compound & space group & system & theory & remark & result & lab value \\
\hline
Cu & Fm$\bar{3}$m & nitrogen hopping between interstitial positions, at the top of the highest barrier on the 3D diffusion pathway, 4 Cu neighboring N & r²SCAN & - & Bader charge of N -1.01 e; Bader volume of N 8.9 Å³ & - \\
clean TiN (100) facet & - & reaction GaMe3 → GaMe2* + Me* (GaMe3 = trimethylgallium), 1.16 nm² surface unit cell, gas-phase pressure of 10 Pa & transition-state theory on optB88-vdW//r2SCAN+rVV10 & r2SCAN+rVV10 missed its lab check on sticking probabilities; the saddle may be that of another motion; with estimated vibrations & Arrhenius activation energy of the reaction from the adsorbed state (250 °C) 1.25 eV; log10 of the rate constant of the reaction from the adsorbed state in s⁻¹ (250 °C) 1.4; log10 of the reverse rate constant in s⁻¹ (250 °C) 6.6; log10 of the forward rate per site in s⁻¹, ignoring the reverse reaction (250 °C) -1.3 & - \\
elementary step NH$_2$* + O* → NH* + OH* on Ir(211) & - & - & r2SCAN+rVV10//rev-vdW-DF2 & the same calculation in rev-vdW-DF2 missed its lab check; the barrier may be too low, as DFT didn't follow the whole path; a much lower path may exist & activation barrier from the separately adsorbed reactants 1.85 eV & - \\
Co(0001) with 1.2 Cl per nm² on its terrace & - & etch step *CoCl2 + *Cl → CoCl3(g) (the Co is an adatom, and takes Cl from the terrace), 0.84 nm² cell & transition-state theory on rev-vdW-DF2//r2SCAN+rVV10 & not checked against measurements; a higher saddle may lie on the way; the products lie above the transition state; the saddle may be that of another motion & log10 of the rate constant of crossing the barrier in s⁻¹ (25 °C) 5.2; log10 of the rate constant of crossing the barrier in s⁻¹ (250 °C) 8.5; log10 of the rate constant of crossing the barrier in s⁻¹ (600 °C) 10.3 & - \\
Pd$_2$LaSi$_2$ & I4/mmm & - & RPBE + Boltzmann transport & the same calculation in r2SCAN missed its lab check & phonon-limited resistivity at 295 K (along a) 27.0 μΩ cm; phonon-limited resistivity at 295 K (along c) 11.2 μΩ cm; phonon-limited resistivity at 295 K (averaged over directions) 18.3 μΩ cm & - \\
loss of one H atom from adsorbed CH$_3$CCCCH to the Mo(110) surface, leaving CH$_2$CCCCH* and H* & - & - & rev-vdW-DF2 & not checked against measurements & reaction energy (each species adsorbed separately) 0.05 eV & - \\
beta-Si$_3$N$_4$ & - & complex formed by a nitrogen vacancy and oxygen replacing nitrogen, lowest formation energy configuration for each q & DD-r2SCAN & not checked against measurements & relaxation volume (charge -1, Fermi level at the valence band top) 0.3 Å³; relaxation volume (charge -1, Fermi level at the conduction band bottom) -2.0 Å³ & - \\
Cu$_8$BaAs$_4$ & I4/m & - & r²SCAN & - & lattice constant a 10.438 Å; lattice constant c 3.928 Å & a = 10.455, c = 3.969 Å (structure determination) \\